Computed values

SnSb2Se2Te2 (R3m), sheet, 2 layers by HSE06 (remark: doubtful: the step to a band edge, which was taken from another method's bands, may not hold here) -> computed direct gap E<sub>g</sub>,dir 0.272 eV
aluminum antimonide, (110) surface plane, 13.1 Å film by PBE+D3(BJ) -> computed direct gap E<sub>g</sub>,dir 1.286 eV; vs experiment: bulk AlSb (zincblende, F-43m): smallest direct gap 2.3 eV (295 K, critical point E0, electroreflectance)
ordered Ga<sub>0.5</sub>Al<sub>0.5</sub>Sb (R3m, #160) by r2SCAN -> computed direct gap E<sub>g</sub>,dir 0.486 eV
beta-lead monoxide (Pbcm, #57) by HSE03 -> computed direct gap E<sub>g</sub>,dir 3.053 eV; vs experiment: PbO (P4/nmm): smallest direct gap 2.84 eV (300 K, optical absorption)
lead dibromide (P3m1, #156), two-dimensional crystal, 2 layers by LDA -> computed direct gap E<sub>g</sub>,dir 2.656 eV; vs experiment: bulk PbBr2 (Pnma): band gap 4.23 eV (from exciton spectrum)
wolframite-type ScTaO4 (P2/c), (001) surface, 5.1 Å film by LDA -> computed direct gap E<sub>g</sub>,dir 2.812 eV
hexagonal sodium bismuthide (P6<sub>3</sub>/mmc, #194), (0001) surface plane, 9.6 Å film by LDA -> computed direct gap E<sub>g</sub>,dir 0.229 eV; vs experiment: Na3Bi (6-layer polytype, P63/mmc): band gap 0.07 eV (film, 3 layers, 4.5 K, scanning tunnelling spectroscopy)
zircon-type YAsO4 (I41/amd), (110) surface, 10.0 Å film by HSE06@PBE -> computed direct gap E<sub>g</sub>,dir 5.542 eV
Ti<sub>2</sub>SnGeO<sub>8</sub> (Immm, #71) by r2SCAN -> computed direct gap E<sub>g</sub>,dir 2.017 eV
Sn<sub>2</sub>NBr (Pmn2<sub>1</sub>, #31), two-dimensional crystal, 2 layers by PBE0@PBE -> computed direct gap E<sub>g</sub>,dir 1.500 eV
HfSSe (P2/m, #10), two-dimensional crystal, 3 layers by HSE06@PBE -> computed direct gap E<sub>g</sub>,dir 1.561 eV
geikielite (magnesium metatitanate), (11-20) surface plane, 5.1 Å film by PBE -> computed direct gap E<sub>g</sub>,dir 3.187 eV; vs experiment: bulk MgTiO3 (geikielite, R-3): band gap 3.7 eV
GaBAl<sub>2</sub>As<sub>2</sub>Sb<sub>2</sub> (Cm, #8) by r2SCAN -> computed direct gap E<sub>g</sub>,dir 0.474 eV
lithium fluoride, (001) surface plane, 4.0 Å film by PBEsol -> computed direct gap E<sub>g</sub>,dir 6.986 eV; vs experiment: bulk LiF (Fm-3m): band gap 14.2 eV
ordered Ga<sub>0.5</sub>Al<sub>0.5</sub>N (Pmc2<sub>1</sub>, #26) by PBE0@PBE -> computed direct gap E<sub>g</sub>,dir 5.022 eV
YScN<sub>2</sub> (C2/m, #12) by PW91 (remark: doubtful: the gap is so narrow that the bands may be crossed or inverted) -> computed direct gap E<sub>g</sub>,dir 0.591 eV
SnPtS<sub>4</sub> (C2/m, #12) by PBEsol -> computed direct gap E<sub>g</sub>,dir 1.103 eV
Sn2S3Se (Pm), sheet, 1 layer by HSE06@PBE -> computed direct gap E<sub>g</sub>,dir 1.854 eV
boron nitride (P-6m2, #187) by LDA -> computed direct gap E<sub>g</sub>,dir 4.324 eV; vs experiment: BN (hexagonal (h-BN), P63/mmc): smallest direct gap 6.4 eV (film, 300 K, photocurrent spectroscopy)
chalcopyrite zinc silicon arsenide (I-42d, #122), (110) surface plane, 7.9 Å film by HSE03 -> computed direct gap E<sub>g</sub>,dir 1.293 eV; vs experiment: bulk ZnSiAs2 (I-42d): smallest direct gap 2.12 eV (300 K, reflectance spectra)
Ba3ZnP2S (P4/mmm), (110) surface, 16.5 Å film by HSE06@PBE -> computed direct gap E<sub>g</sub>,dir 1.039 eV
GaTeCl (Pnnm, #58), two-dimensional crystal, 1 layer by HSE06@PBE -> computed direct gap E<sub>g</sub>,dir 3.264 eV
BaAgO2 (Cmcm), (001) surface, 4.4 Å film by rev-vdW-DF2 -> computed direct gap E<sub>g</sub>,dir 0.350 eV
Sn<sub>3</sub>SiGeC<sub>3</sub> (R3m, #160), (11-20) surface plane, 3.6 Å film by HSE06 -> computed direct gap E<sub>g</sub>,dir 0.516 eV
α-vanadia (Pmmn, #59) by PBEsol -> computed direct gap E<sub>g</sub>,dir 2.041 eV; vs experiment: smallest direct gap 2.3 eV (powder, diffuse reflectance)
ordered Zr<sub>0.5</sub>Ti<sub>0.5</sub>O<sub>2</sub> (I-4m2, #119), (100) surface plane, 7.8 Å film by r2SCAN -> computed direct gap E<sub>g</sub>,dir 3.593 eV; vs experiment: bulk Zr0.5Ti0.5O2 (alloy, Pbcn): band gap 3.65 eV (diffuse reflectance at room temperature)
ordered GaTe<sub>0.5</sub>Se<sub>0.5</sub> (P-3m1, #164), two-dimensional crystal, 2 layers by HSE06@PBE -> computed direct gap E<sub>g</sub>,dir 1.747 eV; vs experiment: GaTe0.5Se0.5 (alloy, monoclinic, C2/m): band gap 1.8 eV (nanostructure, photoluminescence)
MgCdSe2 (R3m) by HSE06 -> computed direct gap E<sub>g</sub>,dir 2.342 eV
PbSn<sub>3</sub>O<sub>8</sub> (Cmmm, #65), (010) surface plane, 6.9 Å film by revPBE+D3(BJ) -> computed direct gap E<sub>g</sub>,dir 0.560 eV
Pb3SSeTe (P3m1) by HSE06@PBE -> computed direct gap E<sub>g</sub>,dir 0.744 eV
wurtzite indium(III) arsenide, (10-10) surface plane, 3.7 Å film by HSE06+D3(BJ) -> computed direct gap E<sub>g</sub>,dir 2.104 eV; vs experiment: InAs (wurtzite, P63mc): band gap 0.44 eV (nanostructure, 300 K, polarized photocurrent spectroscopy)
InGaSSe (R3m), sheet, 4 layers by rev-vdW-DF2 -> computed direct gap E<sub>g</sub>,dir 0.384 eV